| Formula | Space group | Case | Method | Remark | Maximum zone-center phonon frequency (no LO-TO splitting) [cm^-1] | expt. |
|---|---|---|---|---|---|---|
| ordered PbS0.25Se0.75 | R-3m, #166 | - | PET-OMat-S (machine-learned potential) | without LO-TO splitting | 192 | - |
| In4GaP3As2 | R3m | -1.5% uniaxial strain along [11-20] | r2SCAN meta-GGA | without LO-TO splitting | 337 | - |
| NiTa | P4/nmm, #129 | - | HSE06 hybrid DFT | without LO-TO splitting | 232 | - |
| CaZr2TeO8 | Cmmm | +3% biaxial strain in the (001) plane | DFT (PBEsol) | without LO-TO splitting | 714 | - |
| Br4Si | I-42m, #121 | - | vdW-DF2 | without LO-TO splitting | 418 | - |
| Cu2NbAs2 | P-3m1 | - | HSE06 hybrid DFT | without LO-TO splitting | 234 | - |
| CdIn6Y3Zn2 | C2/m, #12 | - | DFT (PBEsol) | without LO-TO splitting | 191 | - |
| CFe2Ga2Y | P4/mmm, #123 | - | HSE06 hybrid DFT | without LO-TO splitting | 557 | - |
| AuFPbTe | P4/nmm, #129 | external pressure of 6 GPa | r2SCAN meta-GGA | without LO-TO splitting | 245 | - |
| CoRbSe2 | I-4m2, #119 | - | r2SCAN meta-GGA | without LO-TO splitting | 301 | - |
| hexagonal La2O3 | P-3m1, #164 | uniaxially strained by +0.75% along [1-100] | DFT (PBEsol) | without LO-TO splitting | 438 | unstrained La2O3 (P-3m1): highest zone-centre phonon 408 cm⁻¹ (single crystal, Raman spectroscopy) |
| AlSeTe | P1, #1 | in the ScTeSe lattice | PET-MAD-S 1.6 (machine-learned potential) | without LO-TO splitting | 364 | - |
| In2Ge2ScGaS6 | C2 | - | r2SCAN meta-GGA | without LO-TO splitting | 287 | - |
| Al3As2InPSb | Pm, #6 | - | DFT (PBEsol) | without LO-TO splitting | 378 | - |
| AsNb | I41md, #109 | under +1.8% shear between [100] and [001] | DFT (PBEsol) | without LO-TO splitting | 274 | unstrained AsNb (body-centred tetragonal, non-centrosymmetric (C4v), I41md): highest zone-centre phonon 275 cm⁻¹ (single crystal, 300 K, Raman spectroscopy) |
| ordered K1.5Li1.5P | R-3m, #166 | - | r²SCAN+D4 | without LO-TO splitting | 567 | - |
| BiCoTe | Pmn21, #31 | - | r2SCAN meta-GGA | without LO-TO splitting | 236 | - |
| 2H-S2Ta | - | uniaxially strained by -1.5% along [11-20] | r²SCAN+D3(BJ) | without LO-TO splitting | 408 | unstrained S2Ta (2H, P63/mmc): highest zone-centre phonon 400 cm⁻¹ (Raman spectroscopy) |
| Ag2Al2STe3 | C2, #5 | external pressure of 1.5 GPa | DFT-LDA | without LO-TO splitting | 413 | - |
| AgAlO2 | I-42d | - | vdW-DF | without LO-TO splitting | 781 | AgAlO2 (3-layer polytype, R-3m): highest zone-centre phonon 711 cm⁻¹ (powder, Raman) |
| TaGe2 | P6222 | at 20 GPa | HSE12s | without LO-TO splitting | 296 | - |
| LaCoRh | Imma | - | PET-OMat-S (machine-learned potential) | not the ground state; without LO-TO splitting | 216 | - |
| In4N2PAs | I-4 | +3% biaxial strain in the (001) plane | DFT (PBEsol) | without LO-TO splitting | 481 | - |
| MnGaAl2 | I4/mmm | - | DFT-LDA | without LO-TO splitting | 393 | - |